Computed values

Crystal & Symmetry & experiment & Theory & Remark & Formation energy from the elements [eV/atom] \\
\hline
monoclinic SnVS₄ & No. 10 & - & DFT-LDA & doubtful: it includes the strain energy of another functional's geometry & -0.62 \\
cubic Cu₃SbS₄ & No. 215 & Cu3SbS4 (I-42m): formation enthalpy = -248 kJ/mol (powder, 298 K, EMF) & revTPSS & - & -0.12 \\
CaLaS2 & P4/mmm & - & r²SCAN & - & -2.41 \\
tetragonal MgTl₂SiS₄ & No. 121 & - & PET-OMat-S (machine-learned potential) & - & -0.78 \\
RuPdSi & F-43m & - & HSE & doubtful: it includes the strain energy of another functional's geometry & -0.54 \\
CsNaSe & P4/nmm & - & GGA-PBEsol & - & -1.12 \\
Zr3RhPd2Al3 & P-62m & - & GGA-PBEsol & - & -0.80 \\
hexagonal Zr₄In₃ & No. 191 & - & GGA-PBEsol & - & -0.34 \\
tetragonal Ta₈Ga & No. 139 & - & GGA-PBEsol & - & -0.04 \\
tetragonal Ba₄PBiO & No. 107 & - & r²SCAN & - & -1.70 \\
trigonal Cd₄Sn₂SeTe₅ & No. 156 & - & rSCAN & doubtful: it includes the strain energy of another functional's geometry & -0.37 \\
LaAlBr6 & Fm-3m & - & AM05 & - & -1.47 \\
cubic ZrFe₄Pd & No. 216 & - & WC & - & -0.22 \\
half-Heusler TaRuSb & - & - & SCAN+rVV10 & - & -0.52 \\
trigonal Hg₂Zn₄S₃Te₃ & No. 156 & - & SG4 & - & -0.32 \\
rhombohedral SZO & No. 167 & SrZrO3 (Pnma): formation enthalpy = -1767.3 kJ/mol (298 K) & r²SCAN & - & -3.59 \\